## Y2TaNbO8 (P2), -3% uniaxial deformation along [010]
GGA-PBE results
V/N: 12 A^3/atom

## L10 NiFe (P4/mmm), ε_biax = -1% in the (001) plane
SevenNet-l3i5 (machine-learned potential) results
V/N: 11 A^3/atom
lab value: unstrained NiFe (P4/mmm): volume = 11.49 Å³/atom (diffraction)

## ZrTiPd2Si4 (Pm), -2% biaxial strain in the (100) plane
PET-OMAD-S (machine-learned potential) results
V/N: 15 A^3/atom

## CdSnS2 (R3m), -0.75% uniaxial strain along [1-100]
PBE+D3(BJ) results
V/N: 27 A^3/atom